{"compound": "magnesium molybdenum sulfide (MgMo3S4)", "space_group": "#2", "system": "(010) facet", "method": "r2SCAN+rVV10", "E_vac − E_VBM [eV]": 4.9}
{"compound": "LaBO3 (lanthanum borate)", "space_group": "#167", "system": "(10-14) facet", "method": "r2SCAN+rVV10", "E_vac − E_VBM [eV]": 5.8}
{"compound": "antiperovskite Ca3SnO", "system": "(110) facet", "method": "r2SCAN", "E_vac − E_VBM [eV]": 1.9}
{"compound": "beta-strontium cyanamide", "space_group": "#166", "system": "(01-12) facet", "method": "r2SCAN+rVV10", "E_vac − E_VBM [eV]": 4.4}
{"compound": "sodium magnesium chloride (NaMgCl3)", "space_group": "#148", "system": "(0001) facet", "method": "r2SCAN+rVV10", "E_vac − E_VBM [eV]": 7.4}
{"compound": "YBO3 (yttrium borate)", "space_group": "#167", "system": "(10-14) facet", "method": "r2SCAN", "E_vac − E_VBM [eV]": 6.2}
{"compound": "lithium tungsten sulfide (Li2WS4)", "space_group": "#121", "system": "(001) facet", "method": "r2SCAN+rVV10", "E_vac − E_VBM [eV]": 6.9}
{"compound": "Ca2RuH6", "space_group": "Fm-3m", "system": "(111) surface", "method": "r2SCAN+rVV10", "E_vac − E_VBM [eV]": 4.1}
{"compound": "CsNbB2O6", "space_group": "#31", "system": "(010) facet", "method": "r2SCAN+rVV10", "E_vac − E_VBM [eV]": 6.3}
{"compound": "aluminum hafnium sulfide (Al4Hf3S12)", "space_group": "#12", "system": "(001) facet", "method": "r2SCAN+rVV10", "E_vac − E_VBM [eV]": 6.9}
{"compound": "TaTe2Cl2", "space_group": "#2", "system": "(001) facet", "method": "r2SCAN+rVV10", "E_vac − E_VBM [eV]": 4.8}
{"compound": "LaAlN2", "space_group": "P3121", "system": "(01-12) surface", "method": "r2SCAN+rVV10", "E_vac − E_VBM [eV]": 4.0}
{"compound": "Ca2LaSiN", "space_group": "P4/mmm", "system": "(110) surface", "method": "r2SCAN+rVV10", "E_vac − E_VBM [eV]": 2.0}
{"compound": "Cs2YbI2Br2", "space_group": "#139", "system": "(001) facet", "method": "r2SCAN+rVV10", "E_vac − E_VBM [eV]": 2.5}
{"compound": "GaTeCl", "space_group": "#58", "system": "(010) facet", "method": "vdW-DF-cx", "E_vac − E_VBM [eV]": 6.5}
{"compound": "ordered K0.5Na0.5N3", "space_group": "#12", "system": "(11-2) facet", "method": "r2SCAN+rVV10", "E_vac − E_VBM [eV]": 5.2}
{"compound": "indium aluminum sulfide (InAlS3)", "space_group": "#62", "system": "(100) facet", "method": "r2SCAN+rVV10", "E_vac − E_VBM [eV]": 7.1}
{"compound": "BeO (beryllium oxide)", "space_group": "#55", "system": "(100) facet", "method": "r2SCAN+rVV10", "E_vac − E_VBM [eV]": 7.4}
{"compound": "Hg2Zr3Te8", "space_group": "R-3m", "system": "(0001) surface", "method": "r2SCAN+rVV10", "E_vac − E_VBM [eV]": 5.3}
{"compound": "SrSI", "space_group": "P21/c", "system": "(100) surface", "method": "rev-vdW-DF2", "E_vac − E_VBM [eV]": 6.2}
{"compound": "InCl", "space_group": "P4/nmm", "system": "(001) surface", "method": "r2SCAN+rVV10", "E_vac − E_VBM [eV]": 5.3}
{"compound": "La2SF4", "space_group": "#166", "system": "(10-11) facet", "method": "r2SCAN", "E_vac − E_VBM [eV]": 5.9}
{"compound": "SmSCl", "space_group": "Pmmn", "system": "(001) surface", "method": "vdW-DF-cx", "remark": "4f levels left out", "E_vac − E_VBM [eV]": 6.7}
{"compound": "Ba2TeO5", "space_group": "#62", "system": "(001) facet", "method": "r2SCAN", "E_vac − E_VBM [eV]": 4.1}
{"compound": "cadmium iodide (CdI)", "space_group": "#12", "system": "(001) facet", "method": "r2SCAN+D4", "E_vac − E_VBM [eV]": 5.7}
{"compound": "CsN3 (cesium azide)", "space_group": "#12", "system": "(201) facet", "method": "r2SCAN+rVV10", "E_vac − E_VBM [eV]": 4.5}
{"compound": "Th2N2Se", "space_group": "#164", "system": "(01-11) facet", "method": "r2SCAN", "E_vac − E_VBM [eV]": 4.7}
{"compound": "NaMgF3", "space_group": "Cmcm", "system": "(130) surface", "method": "r2SCAN", "E_vac − E_VBM [eV]": 7.3}
{"compound": "2H-tungsten disulfide", "space_group": "#194", "system": "(0001) facet", "method": "r2SCAN+rVV10", "E_vac − E_VBM [eV]": 5.7, "experiment": "WS2 (R3m): ionisation energy 5.74 eV (film, 1 layer)"}
{"compound": "åkermanite (dicalcium magnesium disilicate)", "system": "(101) facet", "method": "r2SCAN", "E_vac − E_VBM [eV]": 5.9}